DFT results

matlockite (PbFCl), neutral Pb self-interstitial, 24-atom cell, from the pure elements; GGA-PBE; ΔEf: 4.0 eV
GaSc₂N₃ (space group P3̄m1, trigonal), Cd at the Ga position, 1 in 4; GGA-PBE; lattice parameter a: 3.197 Å; unit-cell edge length c: 7.647 Å; average distance from the dopant site to its 6 nearest neighbors: 2.320 Å; ΔV/V (per-atom volumes): 3.054 %
Bi₂InSbTe₆, neutral Bi-site vacancy (site 2 of 2) in a sheet, 20-atom cell, from the pure elements; PW91 (remark: doubtful: it includes the strain energy of another functional's geometry); ΔEf: 1.8 eV
SnPtTe₄ (space group Imma, orthorhombic); GGA-PBEsol; lattice parameter a: 7.904 Å; lattice parameter b: 8.158 Å; unit-cell edge length c: 11.29 Å; theoretical density: 7.520 g/cm³; mean nearest-neighbour distance: 2.725 Å; shortest interatomic distance d_min: 2.683 Å
NiPtO₄ (space group P2/m, monoclinic), two-dimensional (2D) nanosheet, 2 layers; r2SCAN+rVV10; E_vac − E_VBM: 7.7 eV
CdIn₂O₄ (space group I4₁/amd, tetragonal), N at the O position, 1 in 16; PBEsol+D3 (remark: doubtful: it includes the strain energy of another functional's geometry); energy of substitution: 4.6 eV
B2 FeRh (110) surface (space group Pm3̄m, cubic), 8.4 Å film; GGA-PBEsol; average DOS within approximately ±0.2 eV of the Fermi level: 0.861 states/eV per atom; DOS spin polarization near EF: -53.01 %; largest local magnetic moment (spin contribution): 3.156 μB
NaMoO₂ (112̄0) surface (space group R3̄m, rhombohedral), 8.5 Å film; r²SCAN; surface energy γ: 1.2 J/m2
NiAs-type NiBi, neutral antisite Bi on the Ni sublattice, 32-atom cell; r²SCAN; average DOS within approximately ±0.4 eV of the Fermi level: 0.564 states/eV per atom
ordered In₀.₄Al₀.₆P₀.₈As₀.₂ (112̄0) surface (space group R3m, rhombohedral), 8.0 Å film; GGA-PBEsol; E_vac − E_VBM: 5.5 eV
FeCoNi (010) surface (space group Imm2, orthorhombic), 7.0 Å film; GGA-PBE; vacuum work function: 4.6 eV
RuIrO₄ (space group P4̄2₁m, tetragonal), Bi at the Ru position, 1 in 4; r²SCAN; average DOS within approximately ±0.4 eV of the Fermi level: 0.503 states/eV per atom
CdTe, (110) film, about 9 Å thick; GGA-PBE; E_vac − E_VBM: 5.2 eV
ordered Mg₀.₅Cd₀.₅S₀.₅Se₀.₅ (112̄0) surface (space group P3m1, trigonal), 12.5 Å film; GGA-PBEsol; calculated direct gap Eg,dir: 1.883 eV
smithsonite (ZnCO₃); GGA-PBEsol; theoretical density: 4.455 g/cm³; mean nearest-neighbour distance: 1.456 Å; lattice parameter a: 4.665 Å; unit-cell edge length c: 14.88 Å; average distance from Zn to its 6 nearest neighbors: 2.105 Å [measured: density 4.4 g/cm³ (298 K), a = 4.653, c = 15.026 Å (smithsonite)]
AgInBi (space group Imm2); RPBE; average DOS within approximately ±0.2 eV of the Fermi level: 0.439 states/eV per atom; mean carrier speed at the Fermi energy: 9.278 10⁵ m/s
PdPtTeSeS2, sheet; HSE06@PBE (remark: doubtful); EA: 3.7 eV
ordered Si₀.₅Ge₀.₅ (112̄0) surface (space group P3m1, trigonal), 7.8 Å film, hydrogen-capped; HSE06@PBE; calculated E_gap: 1.8 eV [measured: Si0.5Ge0.5 (alloy, amorphous): optical gap 1.45 eV (film, hydrogenated a-Si,Ge:H, about 50 at.% Ge, glow discharge, Tauc plot)]
ordered Zr₀.₅Ti₀.₅Si (space group Pmn2₁, orthorhombic); PET-OMat-S (machine-learned potential) (remark: without LO-TO splitting); highest-frequency Γ mode without LO–TO splitting: 410 1/cm
Mo (001) surface (space group Im3̄m, cubic), 9.5 Å film; WC; calculated E_gap: 0.0 eV [measured: bulk Mo (Im-3m): band gap 0 eV (a metal, no gap)]
NiFe (space group Fmmm, orthorhombic); GGA-PBEsol; lattice parameter a: 4.918 Å; lattice parameter b: 7.036 Å; unit-cell edge length c: 9.993 Å
Ag₄BC₃ (space group P6̄m2, hexagonal); SevenNet-0 (machine-learned potential); Γ-point frequency of the computational cell's topmost phonon branch: 1946 1/cm
alumotantite (AlTaO₄), neutral H interstitial, 48-atom cell, from the pure elements; r2SCAN+rVV10 (remark: doubtful: it includes the strain energy of another functional's geometry); ΔEf: 1.6 eV
Na₃Li₃ZnGa₂ (space group Cm, monoclinic); PET-OMat-S (machine-learned potential) (remark: doubtful); shear modulus (VRH average): 6.16 GPa; aggregate Young's modulus Y (VRH): 16.71 GPa; Γ-point frequency of the computational cell's topmost phonon branch: 295.9 1/cm; mixing energy relative to Na₆ZnGa₂ and Li₆ZnGa₂ in the C2/m structure: 46.19 meV per atom; Poisson's ratio from the Hill-averaged bulk and shear moduli: 0.356; longitudinal sound speed in the polycrystalline material: 3.368 km/s